Q: What does SevenNet-l3i5 (machine-learned potential) give for Mn3FePdNi5 (space group Pmm2, no. 25) (remark: doubtful: it relaxed to a cell whose proportions differ from the given one's by over 8%)?
A: The volume is 11.8 Å³/atom.

Measurements on NpPd3 (Pm-3m) find a volume of 17.17 Å³/atom (diffraction).
Q: What does MACE-MPA-0 (machine-learned potential) give for NpPd3 (space group P63/mmc, no. 194)?
A: The volume is 17.9 Å³/atom.

Task: estimate the r²SCAN result for Eu2CoRu3Si4 (space group C222).
Answer: volume 16.9 Å³/atom

Task: estimate the PET-MAD-S 1.6 (machine-learned potential) result for TiPt5 (space group Cmmm).
Answer: volume 15.2 Å³/atom

Q: What does r²SCAN give for CdPbTa2O7 (space group Imma, no. 74)?
A: The volume is 13.4 Å³/atom.

Q: What does PBEsol give for HfSnS4 (space group Imma, no. 74)?
A: The volume is 22.8 Å³/atom.

Q: What does HSE06 give for CaZrV2O8 (space group I-4m2, no. 119)?
A: The volume is 12.5 Å³/atom.

Q: What does r²SCAN give for In3GaNAs3 (space group P1)?
A: The volume is 23.4 Å³/atom.

Task: estimate the PBEsol result for Zn2GeSi2O8 (space group C2/m, no. 12).
Answer: volume 10.9 Å³/atom

Q: What does HSE06 give for NaAgGa2Te4 (space group I-42m, no. 121)?
A: The volume is 32.4 Å³/atom.

Task: estimate the PBEsol result for Ga2PAs (space group P21/m).
Answer: volume 21.5 Å³/atom

Task: estimate the PBEsol result for RbSrSb (space group P4/nmm, no. 129).
Answer: volume 44.4 Å³/atom